Relaxed structures from a DFT study of interstitial Al in CdTe (F-43m)

They can include metastable forms and reference structures, such as a clean host or a free molecule. Learned potentials proposed many of the starting structures, and made any amorphous part.

A periodic cell (AlCd27Te27, charge +2, atomic moments summing to 0.5 μB), relaxed in r2SCAN+rVV10:
55
Lattice="9.7754 0 -9.7754 0 9.7754 -9.7754 9.7754 9.7754 0" pbc="T T T"
Te 11.413 11.337 -17.984
Te 14.71 14.632 -17.998
Te 17.954 17.871 -17.988
Cd 13.061 16.261 -16.335
Cd 12.872 9.646 -16.143
Te 8.187 11.347 -14.751
Te 14.701 11.341 -14.695
Te 11.445 14.617 -14.734
Te 18.002 14.665 -14.65
Te 14.717 17.873 -14.748
Te 11.321 8.002 -14.604
Cd 6.61 13.012 -13.135
Cd 13.058 13.04 -13.083
Cd 9.82 16.246 -13.102
Cd 16.292 16.296 -13.06
Cd 13.076 19.473 -13.122
Cd 9.779 9.818 -13.036
Te 11.355 4.896 -11.515
Te 14.702 8.101 -11.459
Te 17.955 11.344 -11.461
Te 11.484 11.361 -11.46
Te 8.192 14.612 -11.474
Te 14.719 14.608 -11.462
Te 11.448 17.87 -11.485
Te 8.082 8.212 -11.351
Te 5.015 11.285 -11.432
Cd 9.851 13.011 -9.885
Cd 13.069 16.247 -9.876
Cd 9.795 19.463 -9.871
Cd 9.789 6.517 -9.771
Al 6.534 9.747 -9.821
Cd 13.105 9.752 -9.826
Cd 16.324 12.973 -9.838
Te 4.983 8.165 -8.267
Te 8.146 11.279 -8.304
Te 8.179 4.819 -8.226
Te 11.475 8.105 -8.217
Te 14.711 11.36 -8.203
Te 11.458 14.614 -8.218
Cd 4.764 11.396 -8.062
Cd 9.797 3.25 -6.556
Cd 6.603 6.46 -6.575
Cd 9.845 9.696 -6.575
Cd 16.332 9.74 -6.596
Cd 13.083 12.993 -6.589
Cd 9.799 16.234 -6.636
Cd 6.645 13.094 -6.491
Te 4.933 4.838 -4.966
Te 8.197 8.094 -4.959
Te 11.455 11.352 -4.962
Cd 3.357 6.46 -3.3
Cd 6.592 9.69 -3.296
Cd 9.811 12.926 -3.32
Cd 3.197 3.331 -0.15
Cd 6.588 6.497 -0.095

A periodic cell (AlCd27Te27, charge +3), relaxed in HSE06:
55
Lattice="9.7754 0 -9.7754 0 9.7754 -9.7754 9.7754 9.7754 0" pbc="T T T"
Te 11.476 11.416 -17.898
Te 14.707 14.633 -17.946
Te 17.941 17.873 -17.945
Te 11.421 8.108 -14.662
Te 14.699 11.367 -14.704
Te 17.943 14.634 -14.711
Te 8.18 11.406 -14.602
Te 11.508 14.743 -14.567
Te 14.559 17.82 -14.557
Cd 6.74 6.529 -13.046
Cd 9.825 9.718 -13.036
Cd 13.041 12.803 -13.038
Al 13.035 16.303 -13.03
Te 17.899 11.413 -11.478
Te 14.568 14.741 -11.511
Te 11.49 17.795 -11.493
Te 11.418 4.863 -11.422
Te 14.661 8.106 -11.429
Te 8.176 8.163 -11.369
Te 4.922 11.402 -11.363
Te 11.385 11.355 -11.38
Te 8.126 14.602 -11.376
Cd 9.833 6.509 -9.826
Cd 13.049 9.718 -9.822
Cd 6.545 9.784 -9.752
Cd 9.778 13.006 -9.772
Cd 6.651 3.155 -9.651
Cd 9.607 0.231 -9.603
Cd 3.259 6.507 -9.551
Te 11.376 8.164 -8.176
Te 14.611 11.401 -8.175
Te 8.156 4.945 -8.148
Te 4.924 8.16 -8.126
Te 8.151 11.4 -8.148
Te 11.38 14.604 -8.127
Cd 6.737 0.224 -6.724
Cd 13.052 6.529 -6.734
Cd 9.668 3.165 -6.63
Cd 3.255 3.27 -6.479
Cd 0.044 6.514 -6.504
Cd 6.478 6.511 -6.477
Cd 3.265 9.727 -6.479
Cd 9.758 9.781 -6.54
Cd 6.533 13.022 -6.533
Te 4.888 4.859 -4.888
Te 8.124 8.159 -4.925
Te 11.365 11.403 -4.923
Cd 0.027 3.3 -3.284
Cd 3.265 6.488 -3.269
Cd 9.547 6.509 -3.252
Cd 6.479 9.73 -3.267
Cd 3.24 0.214 -3.239
Cd 6.479 3.273 -3.249
Cd 3.282 3.3 -0.029
Cd 6.502 6.515 -0.044

A periodic cell (AlCd27Te27, charge +2, net moment 1 μB), relaxed in HSE06:
55
Lattice="9.7754 0 -9.7754 0 9.7754 -9.7754 9.7754 9.7754 0" pbc="T T T"
Te 11.421 11.338 -17.981
Te 14.7 14.615 -17.979
Te 17.953 17.86 -17.979
Cd 16.325 19.493 -16.359
Cd 9.797 12.997 -16.303
Cd 13.058 16.245 -16.29
Cd 12.961 9.625 -16.213
Te 8.176 11.324 -14.727
Te 14.707 11.326 -14.698
Te 11.446 14.588 -14.703
Te 18.003 14.672 -14.651
Te 14.717 17.862 -14.713
Te 11.358 8.034 -14.647
Cd 6.606 12.981 -13.095
Cd 13.061 12.992 -13.068
Cd 9.822 16.227 -13.082
Cd 13.073 19.454 -13.08
Cd 9.793 9.791 -13.043
Cd 16.287 16.268 -13.037
Te 11.317 4.943 -11.547
Te 17.954 11.335 -11.452
Te 8.196 14.588 -11.452
Te 11.451 17.841 -11.452
Te 14.706 8.086 -11.446
Te 5.004 11.267 -11.368
Te 11.477 11.33 -11.439
Te 14.716 14.575 -11.449
Te 8.082 8.196 -11.344
Cd 12.873 3.411 -9.913
Cd 9.849 12.981 -9.864
Cd 13.075 16.208 -9.86
Cd 6.592 16.257 -9.863
Cd 9.796 19.459 -9.864
Al 6.545 9.712 -9.804
Cd 13.105 9.727 -9.805
Cd 16.331 12.96 -9.815
Cd 9.775 6.521 -9.741
Te 5.006 8.128 -8.262
Te 8.134 11.247 -8.279
Te 8.188 4.8 -8.2
Te 11.478 8.085 -8.185
Te 14.708 11.344 -8.187
Te 11.457 14.586 -8.198
Cd 4.766 11.483 -8.15
Cd 13.083 12.97 -6.565
Cd 9.815 16.237 -6.627
Cd 6.607 6.427 -6.547
Cd 9.842 9.673 -6.547
Cd 6.65 13.071 -6.455
Te 4.936 4.81 -4.934
Te 8.192 8.072 -4.934
Te 11.456 11.328 -4.932
Cd 3.357 6.483 -3.322
Cd 6.585 9.686 -3.288
Cd 9.796 12.917 -3.323

A periodic cell (AlCd27Te27, charge +1), relaxed in HSE06:
55
Lattice="9.7754 0 -9.7754 0 9.7754 -9.7754 9.7754 9.7754 0" pbc="T T T"
Te 11.464 11.307 -17.98
Te 14.73 14.586 -18.001
Te 17.969 17.848 -17.99
Cd 9.861 12.98 -16.351
Cd 16.333 19.487 -16.37
Cd 13.087 16.203 -16.349
Te 8.208 11.33 -14.771
Te 14.714 11.301 -14.726
Te 11.458 14.594 -14.718
Te 14.715 17.84 -14.749
Te 11.289 8.044 -14.561
Te 17.962 14.702 -14.593
Cd 13.091 12.976 -13.118
Cd 9.833 16.249 -13.092
Cd 13.078 19.461 -13.142
Cd 6.523 6.593 -12.953
Cd 9.674 9.789 -12.94
Te 5.001 11.321 -11.559
Te 11.314 4.932 -11.457
Te 14.72 8.071 -11.457
Te 11.504 11.325 -11.475
Te 17.968 11.315 -11.458
Te 8.218 14.581 -11.485
Te 14.719 14.56 -11.47
Te 11.484 17.84 -11.468
Te 7.92 8.349 -11.188
Cd 9.914 12.998 -9.895
Cd 6.605 16.232 -9.868
Cd 13.067 16.159 -9.86
Cd 9.832 19.456 -9.86
Cd 9.683 6.597 -9.779
Cd 13.106 9.712 -9.818
Cd 16.339 12.954 -9.827
Al 6.269 9.989 -9.543
Te 8.287 11.307 -8.275
Te 8.205 4.782 -8.206
Te 4.947 7.973 -8.207
Te 11.483 8.064 -8.202
Te 14.703 11.342 -8.195
Te 11.434 14.602 -8.171
Cd 4.731 11.465 -8.008
Cd 9.876 9.681 -6.566
Cd 13.075 12.968 -6.569
Cd 9.792 16.237 -6.568
Cd 6.6 6.379 -6.549
Cd 6.77 13.049 -6.519
Cd 3.184 9.48 -6.441
Te 8.203 8.062 -4.969
Te 4.895 4.83 -4.929
Te 11.432 11.354 -4.928
Cd 6.628 3.232 -3.409
Cd 3.296 6.465 -3.279
Cd 6.596 9.676 -3.312
Cd 9.803 12.966 -3.296
Cd 3.249 3.288 -0.263

A periodic cell (AlCd27Te27, net moment 1 μB), relaxed in HSE06:
55
Lattice="9.7754 0 -9.7754 0 9.7754 -9.7754 9.7754 9.7754 0" pbc="T T T"
Te 14.735 14.678 -17.984
Te 11.399 11.458 -17.9
Te 17.935 17.943 -17.933
Cd 13.028 9.843 -16.271
Te 11.41 8.177 -14.661
Te 8.12 11.405 -14.654
Te 18.018 14.655 -14.741
Te 14.642 18.019 -14.662
Te 14.66 11.48 -14.636
Te 11.315 14.677 -14.565
Al 14.657 14.716 -14.637
Cd 9.722 9.758 -13.052
Cd 6.514 6.507 -13.015
Cd 13.021 6.551 -13.019
Cd 16.288 9.83 -13.01
Cd 12.896 12.988 -12.884
Te 11.402 4.898 -11.397
Te 8.119 8.112 -11.405
Te 14.656 8.176 -11.407
Te 4.868 11.404 -11.402
Te 17.912 11.455 -11.389
Te 8.124 14.639 -11.397
Te 11.367 17.942 -11.369
Te 11.327 11.313 -11.34
Te 14.561 14.655 -11.286
Cd 9.771 0.067 -9.758
Cd 13.047 3.289 -9.77
Cd 9.753 6.505 -9.768
Cd 6.473 9.758 -9.799
Cd 9.764 13.059 -9.757
Cd 6.487 3.274 -9.739
Cd 3.194 6.561 -9.703
Cd 13.047 9.769 -9.727
Te 8.181 11.315 -8.191
Te 8.125 4.895 -8.122
Te 11.382 8.123 -8.14
Te 4.862 8.175 -8.113
Te 14.649 11.404 -8.12
Te 11.404 14.637 -8.124
Cd 0.05 6.559 -6.557
Cd 6.636 12.991 -6.623
Cd 6.534 0.019 -6.538
Cd 3.265 3.273 -6.486
Cd 9.753 3.287 -6.475
Cd 6.503 6.547 -6.5
Cd 13 6.54 -6.525
Cd 9.795 9.768 -6.473
Te 4.875 4.908 -4.869
Te 8.114 8.175 -4.865
Te 11.406 11.406 -4.876
Cd 0.012 3.275 -3.263
Cd 6.491 3.268 -3.254
Cd 3.213 0.018 -3.22
Cd 9.7 6.558 -3.197
Cd 6.552 6.563 -0.045

A periodic cell (AlCd27Te27, charge -1), relaxed in HSE06:
55
Lattice="9.7754 0 -9.7754 0 9.7754 -9.7754 9.7754 9.7754 0" pbc="T T T"
Te 14.822 14.685 -18.086
Te 17.967 17.947 -17.958
Te 11.407 11.501 -17.89
Cd 13.014 16.234 -16.276
Cd 16.314 19.53 -16.326
Cd 13.059 9.913 -16.242
Cd 9.745 13.072 -16.209
Te 18.132 14.643 -14.804
Te 11.438 8.2 -14.672
Te 8.111 11.376 -14.665
Al 14.634 14.875 -14.665
Te 14.639 18.101 -14.665
Te 14.659 11.6 -14.639
Te 11.192 14.677 -14.469
Cd 16.265 16.185 -13.06
Cd 13.03 6.557 -13.022
Cd 9.703 9.73 -13.048
Cd 16.263 9.912 -13.034
Cd 12.974 19.525 -12.986
Cd 12.868 13.06 -12.858
Te 11.42 4.899 -11.4
Te 8.087 8.057 -11.437
Te 14.671 8.207 -11.435
Te 11.336 11.28 -11.353
Te 4.854 11.375 -11.409
Te 17.919 11.491 -11.382
Te 8.113 14.583 -11.396
Te 11.337 17.941 -11.338
Te 14.498 14.647 -11.185
Cd 9.749 6.5 -9.775
Cd 6.474 9.727 -9.821
Cd 9.762 13 -9.757
Cd 3.317 13.072 -9.772
Cd 9.781 0.108 -9.746
Cd 6.458 3.279 -9.721
Cd 3.164 6.561 -9.653
Cd 13.033 9.743 -9.713
Te 8.168 11.278 -8.184
Te 8.122 4.897 -8.111
Te 11.401 8.071 -8.12
Te 4.851 8.197 -8.089
Te 14.653 11.376 -8.117
Te 11.406 14.588 -8.124
Cd 0.106 6.566 -6.589
Cd 6.671 13.061 -6.65
Cd 3.271 3.237 -6.48
Cd 6.501 6.552 -6.495
Cd 9.81 9.74 -6.484
Te 4.878 4.895 -4.871
Te 8.084 8.206 -4.854
Te 11.413 11.374 -4.87
Cd 6.483 3.224 -3.264
Cd 0.038 3.275 -3.286
Cd 9.626 6.568 -3.15
Cd 6.592 6.575 -0.107

A periodic cell (AlCd27Te27, charge +3), relaxed in DD-RSH-CAM with forces of up to 0.13 eV/Å left:
55
Lattice="9.7754 0 -9.7754 0 9.7754 -9.7754 9.7754 9.7754 0" pbc="T T T"
Te 11.475 11.417 -17.898
Te 14.709 14.633 -17.946
Te 17.942 17.875 -17.945
Te 11.421 8.108 -14.662
Te 14.701 11.367 -14.706
Te 17.943 14.634 -14.713
Te 8.181 11.406 -14.603
Te 11.512 14.749 -14.563
Te 14.557 17.82 -14.554
Cd 6.743 6.529 -13.046
Cd 9.825 9.717 -13.036
Cd 13.041 12.8 -13.039
Al 13.036 16.304 -13.031
Te 17.898 11.414 -11.477
Te 14.565 14.747 -11.515
Te 11.494 17.792 -11.496
Te 11.418 4.862 -11.422
Te 14.661 8.106 -11.429
Te 8.177 8.165 -11.367
Te 4.924 11.402 -11.361
Te 11.383 11.355 -11.379
Te 8.126 14.6 -11.374
Cd 9.832 6.508 -9.826
Cd 13.049 9.718 -9.821
Cd 6.546 9.784 -9.751
Cd 9.778 13.005 -9.771
Cd 6.639 3.167 -9.663
Cd 9.621 0.217 -9.618
Cd 3.259 6.506 -9.547
Te 11.374 8.166 -8.176
Te 14.612 11.402 -8.175
Te 8.156 4.944 -8.148
Te 4.926 8.162 -8.125
Te 8.151 11.401 -8.148
Te 11.379 14.602 -8.126
Cd 6.721 0.209 -6.709
Cd 13.052 6.529 -6.737
Cd 9.679 3.176 -6.619
Cd 3.256 3.269 -6.479
Cd 0.043 6.514 -6.505
Cd 6.478 6.51 -6.478
Cd 3.265 9.727 -6.479
Cd 9.757 9.781 -6.542
Cd 6.534 13.02 -6.534
Te 4.888 4.859 -4.889
Te 8.124 8.161 -4.927
Te 11.362 11.403 -4.924
Cd 0.026 3.299 -3.284
Cd 3.265 6.487 -3.269
Cd 9.544 6.508 -3.252
Cd 6.48 9.73 -3.267
Cd 3.24 0.218 -3.239
Cd 6.479 3.272 -3.249
Cd 3.282 3.298 -0.029
Cd 6.503 6.514 -0.044

A periodic cell (AlCd27Te27, charge +2, net moment 1 μB), relaxed in DD-RSH-CAM:
55
Lattice="9.7754 0 -9.7754 0 9.7754 -9.7754 9.7754 9.7754 0" pbc="T T T"
Te 11.432 11.338 -17.981
Te 14.7 14.605 -17.98
Te 17.953 17.862 -17.98
Cd 16.325 19.493 -16.359
Cd 9.799 12.994 -16.305
Cd 13.061 16.243 -16.292
Te 8.175 11.324 -14.726
Te 14.706 11.326 -14.708
Te 11.447 14.587 -14.704
Te 14.717 17.863 -14.712
Te 11.349 8.027 -14.637
Te 18.009 14.682 -14.643
Cd 6.603 12.976 -13.092
Cd 13.063 12.99 -13.069
Cd 9.821 16.227 -13.082
Cd 13.076 19.456 -13.077
Cd 9.789 9.789 -13.039
Cd 16.288 16.272 -13.033
Te 11.307 4.954 -11.556
Te 17.954 11.334 -11.451
Te 8.195 14.586 -11.45
Te 11.453 17.843 -11.451
Te 14.707 8.087 -11.445
Te 5.008 11.264 -11.357
Te 11.476 11.33 -11.439
Te 14.717 14.576 -11.449
Te 8.077 8.203 -11.339
Cd 12.869 3.414 -9.928
Cd 9.846 12.977 -9.861
Cd 13.079 16.211 -9.857
Cd 6.59 16.254 -9.861
Cd 9.799 19.461 -9.862
Al 6.547 9.71 -9.807
Cd 13.105 9.727 -9.805
Cd 16.331 12.959 -9.815
Cd 9.772 6.525 -9.742
Te 5.012 8.14 -8.268
Te 8.123 11.241 -8.285
Te 8.189 4.8 -8.2
Te 11.479 8.085 -8.185
Te 14.708 11.345 -8.187
Te 11.458 14.586 -8.2
Cd 4.768 11.482 -8.148
Cd 6.604 6.43 -6.551
Cd 9.839 9.675 -6.551
Cd 13.083 12.969 -6.565
Cd 9.814 16.236 -6.63
Cd 6.664 13.075 -6.451
Cd 3.18 9.61 -6.433
Te 4.938 4.809 -4.935
Te 8.191 8.073 -4.936
Te 11.457 11.326 -4.933
Cd 3.359 6.482 -3.323
Cd 6.583 9.688 -3.29
Cd 9.796 12.915 -3.324

A periodic cell (AlCd27Te27, charge +1), relaxed in DD-RSH-CAM:
55
Lattice="9.7754 0 -9.7754 0 9.7754 -9.7754 9.7754 9.7754 0" pbc="T T T"
Te 11.473 11.306 -17.98
Te 14.73 14.577 -18.001
Te 17.969 17.849 -17.991
Cd 9.863 12.979 -16.352
Cd 13.088 16.201 -16.35
Cd 16.333 19.487 -16.37
Te 8.211 11.328 -14.772
Te 14.714 11.301 -14.735
Te 11.458 14.595 -14.718
Te 14.716 17.838 -14.749
Te 11.279 8.042 -14.551
Te 17.963 14.711 -14.584
Cd 13.093 12.975 -13.121
Cd 9.832 16.249 -13.091
Cd 13.081 19.461 -13.142
Cd 6.526 6.6 -12.946
Cd 9.667 9.785 -12.933
Te 5.011 11.315 -11.557
Te 11.305 4.941 -11.458
Te 14.721 8.072 -11.457
Te 11.505 11.324 -11.478
Te 17.968 11.314 -11.458
Te 8.217 14.58 -11.484
Te 14.722 14.56 -11.473
Te 11.486 17.841 -11.467
Te 7.906 8.363 -11.174
Cd 9.915 12.996 -9.896
Cd 6.604 16.229 -9.867
Cd 13.069 16.158 -9.86
Cd 9.834 19.457 -9.858
Cd 9.676 6.604 -9.782
Cd 13.106 9.711 -9.817
Cd 16.339 12.954 -9.827
Al 6.268 9.99 -9.543
Te 8.284 11.3 -8.284
Te 8.208 4.782 -8.208
Te 4.955 7.978 -8.214
Te 11.483 8.062 -8.204
Te 14.704 11.343 -8.194
Te 11.434 14.603 -8.171
Cd 4.729 11.468 -8.005
Cd 6.6 6.378 -6.551
Cd 9.875 9.681 -6.569
Cd 13.074 12.967 -6.569
Cd 9.791 16.237 -6.568
Cd 6.782 13.05 -6.516
Cd 3.181 9.468 -6.438
Te 8.202 8.063 -4.971
Te 4.894 4.83 -4.928
Te 11.431 11.354 -4.927
Cd 6.628 3.23 -3.41
Cd 3.295 6.466 -3.278
Cd 6.594 9.677 -3.314
Cd 9.802 12.966 -3.295
Cd 3.246 3.288 -0.276

A periodic cell (AlCd27Te27, net moment 1 μB), relaxed in DD-RSH-CAM:
55
Lattice="9.7754 0 -9.7754 0 9.7754 -9.7754 9.7754 9.7754 0" pbc="T T T"
Te 14.737 14.68 -17.979
Te 11.4 11.46 -17.899
Te 17.935 17.943 -17.933
Cd 13.031 9.847 -16.268
Te 11.412 8.178 -14.662
Te 8.119 11.407 -14.655
Te 18.013 14.656 -14.743
Te 14.642 18.005 -14.661
Te 14.66 11.493 -14.636
Te 11.32 14.678 -14.563
Al 14.657 14.716 -14.637
Cd 9.721 9.757 -13.053
Cd 9.787 3.277 -13.039
Cd 6.522 6.508 -13.008
Cd 13.02 6.551 -13.019
Cd 16.285 9.834 -13.012
Cd 12.889 12.982 -12.878
Te 11.402 4.898 -11.397
Te 8.124 8.117 -11.4
Te 14.656 8.178 -11.409
Te 4.867 11.405 -11.402
Te 17.911 11.456 -11.39
Te 8.123 14.638 -11.397
Te 11.367 17.942 -11.37
Te 11.321 11.306 -11.334
Te 14.559 14.656 -11.292
Cd 9.771 0.068 -9.757
Cd 13.049 3.29 -9.769
Cd 9.753 6.503 -9.768
Cd 6.471 9.757 -9.8
Cd 9.764 13.06 -9.757
Cd 6.486 3.275 -9.74
Cd 3.195 6.561 -9.703
Cd 13.049 9.768 -9.727
Te 8.187 11.308 -8.198
Te 8.125 4.895 -8.121
Te 11.376 8.128 -8.146
Te 4.861 8.176 -8.11
Te 14.65 11.405 -8.119
Te 11.405 14.637 -8.123
Cd 0.051 6.559 -6.556
Cd 6.641 12.985 -6.629
Cd 6.532 0.015 -6.535
Cd 3.266 3.273 -6.485
Cd 9.755 3.288 -6.474
Cd 6.503 6.547 -6.501
Cd 12.992 6.54 -6.533
Cd 9.795 9.768 -6.472
Te 4.876 4.91 -4.868
Te 8.112 8.176 -4.865
Te 11.407 11.407 -4.875
Cd 6.49 3.267 -3.254
Cd 3.216 0.014 -3.222
Cd 9.699 6.558 -3.199
Cd 6.551 6.562 -0.046

A periodic cell (AlCd27Te27, charge -1), relaxed in DD-RSH-CAM with forces of up to 0.10 eV/Å left:
55
Lattice="9.7754 0 -9.7754 0 9.7754 -9.7754 9.7754 9.7754 0" pbc="T T T"
Te 14.823 14.695 -18.073
Te 17.969 17.948 -17.961
Te 11.41 11.507 -17.888
Cd 12.989 16.23 -16.3
Cd 16.31 19.518 -16.321
Cd 13.063 9.919 -16.239
Cd 9.75 13.078 -16.206
Te 18.125 14.652 -14.804
Te 11.443 8.204 -14.672
Te 8.109 11.376 -14.671
Al 14.63 14.859 -14.667
Te 14.638 18.06 -14.667
Te 14.66 11.612 -14.638
Te 11.206 14.688 -14.468
Cd 9.7 9.728 -13.055
Cd 13.029 6.557 -13.021
Cd 16.26 9.916 -13.038
Cd 16.284 16.179 -13.044
Cd 12.98 19.511 -12.991
Cd 12.859 13.044 -12.848
Te 11.421 4.899 -11.398
Te 8.091 8.064 -11.433
Te 14.67 8.213 -11.437
Te 4.849 11.374 -11.412
Te 17.918 11.496 -11.384
Te 8.111 14.578 -11.396
Te 11.327 11.269 -11.347
Te 11.335 17.942 -11.335
Te 14.499 14.655 -11.198
Cd 9.746 6.497 -9.777
Cd 6.467 9.726 -9.823
Cd 9.761 13.001 -9.755
Cd 3.321 13.078 -9.768
Cd 9.781 0.114 -9.747
Cd 6.458 3.284 -9.725
Cd 13.04 9.745 -9.711
Cd 3.165 6.565 -9.65
Te 8.171 11.267 -8.19
Te 8.123 4.896 -8.11
Te 11.39 8.083 -8.13
Te 4.851 8.199 -8.085
Te 14.659 11.378 -8.113
Te 11.407 14.584 -8.122
Cd 6.68 13.048 -6.658
Cd 0.11 6.571 -6.59
Cd 3.273 3.236 -6.477
Cd 6.503 6.552 -6.495
Cd 9.81 9.742 -6.476
Te 4.878 4.899 -4.87
Te 8.082 8.209 -4.852
Te 11.418 11.375 -4.865
Cd 6.48 3.221 -3.266
Cd 0.037 3.28 -3.287
Cd 9.622 6.571 -3.149
Cd 6.591 6.579 -0.112

A periodic cell (AlCd27Te27, charge +2, net moment 1 μB), relaxed in HSE06:
55
Lattice="9.7754 0 -9.7754 0 9.7754 -9.7754 9.7754 9.7754 0" pbc="T T T"
Te 11.421 11.338 -17.983
Te 14.712 14.623 -17.998
Te 17.955 17.872 -17.988
Cd 13.063 16.261 -16.337
Cd 12.875 9.633 -16.146
Te 8.183 11.345 -14.748
Te 14.7 11.34 -14.704
Te 11.446 14.62 -14.732
Te 14.718 17.876 -14.745
Te 11.323 8.004 -14.605
Te 18.008 14.675 -14.645
Cd 6.609 13.01 -13.134
Cd 13.055 13.033 -13.084
Cd 9.82 16.248 -13.1
Cd 16.283 16.295 -13.057
Cd 13.076 19.472 -13.121
Cd 9.773 9.813 -13.037
Te 11.352 4.908 -11.519
Te 14.704 8.099 -11.463
Te 17.956 11.346 -11.464
Te 11.478 11.356 -11.46
Te 8.192 14.611 -11.475
Te 14.717 14.604 -11.461
Te 11.452 17.869 -11.481
Te 8.077 8.214 -11.352
Te 5.021 11.279 -11.421
Cd 9.851 13.01 -9.885
Cd 13.071 16.242 -9.876
Cd 9.796 19.465 -9.871
Cd 9.783 6.519 -9.767
Al 6.537 9.739 -9.823
Cd 13.105 9.75 -9.829
Cd 16.325 12.972 -9.835
Te 4.99 8.169 -8.271
Te 8.138 11.274 -8.309
Te 8.178 4.82 -8.222
Te 11.473 8.105 -8.22
Te 14.706 11.363 -8.203
Te 11.459 14.613 -8.215
Cd 4.765 11.408 -8.062
Cd 9.8 3.247 -6.554
Cd 6.603 6.458 -6.573
Cd 9.844 9.695 -6.576
Cd 16.331 9.741 -6.599
Cd 13.083 12.994 -6.586
Cd 9.802 16.236 -6.637
Cd 6.659 13.102 -6.48
Te 4.931 4.839 -4.963
Te 8.197 8.093 -4.959
Te 11.454 11.353 -4.961
Cd 3.357 6.463 -3.304
Cd 6.592 9.69 -3.299
Cd 9.813 12.926 -3.32
Cd 3.187 3.341 -0.163
Cd 6.589 6.495 -0.095

A periodic cell (AlCd27Te27, charge +3), relaxed in DD-RSH-CAM:
55
Lattice="9.7754 0 -9.7754 0 9.7754 -9.7754 9.7754 9.7754 0" pbc="T T T"
Te 11.384 11.412 -18.003
Te 14.676 14.642 -17.939
Te 17.916 17.883 -17.946
Cd 13.091 16.287 -16.342
Cd 16.304 19.493 -16.339
Cd 9.908 12.927 -16.167
Cd 12.867 9.998 -16.123
Te 11.423 8.088 -14.685
Te 8.084 11.398 -14.69
Te 17.966 14.631 -14.688
Te 11.415 14.731 -14.666
Te 14.632 17.942 -14.693
Te 14.744 11.415 -14.643
Cd 16.31 16.305 -13.258
Cd 9.988 9.99 -13.235
Cd 12.925 12.937 -13.148
Cd 6.513 13.047 -12.997
Cd 9.736 16.287 -12.994
Te 11.426 4.856 -11.453
Te 14.681 8.108 -11.401
Te 4.845 11.405 -11.443
Te 17.959 11.366 -11.447
Te 8.143 14.638 -11.403
Te 11.383 17.939 -11.446
Te 8.055 8.053 -11.312
Te 11.436 11.403 -11.333
Te 14.763 14.738 -11.313
Al 6.521 6.53 -9.774
Cd 10.006 6.528 -9.788
Cd 13.084 9.718 -9.776
Cd 6.502 9.997 -9.759
Cd 16.299 12.795 -9.779
Cd 9.738 13.05 -9.766
Cd 6.523 16.265 -9.784
Cd 12.802 16.286 -9.77
Cd 9.739 19.504 -9.784
Te 8.058 4.959 -8.248
Te 4.966 8.029 -8.227
Te 11.436 8.166 -8.109
Te 8.184 11.403 -8.101
Te 14.641 11.354 -8.12
Te 11.385 14.602 -8.115
Cd 9.758 16.29 -6.559
Cd 9.804 9.783 -6.494
Cd 13.036 13.006 -6.513
Cd 6.539 13.075 -6.549
Cd 6.517 6.508 -6.288
Te 4.86 4.828 -4.867
Te 8.186 8.164 -4.867
Te 11.41 11.4 -4.889
Cd 13.018 9.78 -3.283
Cd 9.791 13.022 -3.275
Cd 3.301 6.514 -3.243
Cd 6.523 9.726 -3.221
Cd 3.288 3.298 -0.024

A periodic cell (AlCd27Te27, charge +3), relaxed in r2SCAN+rVV10:
55
Lattice="9.7754 0 -9.7754 0 9.7754 -9.7754 9.7754 9.7754 0" pbc="T T T"
Te 11.382 11.412 -18.005
Te 14.676 14.637 -17.938
Te 17.918 17.878 -17.948
Cd 13.094 16.284 -16.344
Cd 16.307 19.49 -16.339
Cd 9.912 12.928 -16.166
Cd 12.86 10.011 -16.116
Te 11.425 8.088 -14.686
Te 8.085 11.399 -14.692
Te 17.968 14.632 -14.689
Te 11.414 14.727 -14.664
Te 14.631 17.939 -14.692
Te 14.744 11.415 -14.641
Cd 16.313 16.308 -13.251
Cd 10 10.005 -13.245
Cd 12.925 12.937 -13.149
Cd 6.513 13.047 -12.992
Cd 9.735 16.289 -12.993
Te 11.426 4.857 -11.457
Te 17.96 11.367 -11.45
Te 14.683 8.107 -11.401
Te 4.843 11.401 -11.442
Te 8.148 14.634 -11.404
Te 11.382 17.939 -11.446
Te 8.059 8.063 -11.313
Te 11.439 11.404 -11.333
Te 14.754 14.734 -11.319
Al 6.519 6.532 -9.772
Cd 10 6.53 -9.789
Cd 13.084 9.714 -9.776
Cd 6.498 9.99 -9.755
Cd 16.298 12.802 -9.78
Cd 9.735 13.049 -9.764
Cd 6.523 16.261 -9.785
Cd 12.803 16.287 -9.768
Te 8.063 4.952 -8.243
Te 4.957 8.034 -8.219
Te 11.435 8.162 -8.106
Te 8.182 11.399 -8.101
Te 14.64 11.35 -8.119
Te 11.384 14.597 -8.116
Cd 9.76 16.29 -6.563
Cd 9.805 9.785 -6.492
Cd 13.037 13.005 -6.513
Cd 6.543 13.077 -6.548
Cd 6.517 6.508 -6.292
Te 4.862 4.824 -4.868
Te 8.185 8.163 -4.868
Te 11.409 11.4 -4.89
Cd 13.015 9.783 -3.285
Cd 9.792 13.022 -3.277
Cd 3.306 6.514 -3.244
Cd 6.525 9.726 -3.219
Cd 3.286 3.303 -0.028
Cd 9.736 9.729 -0.01
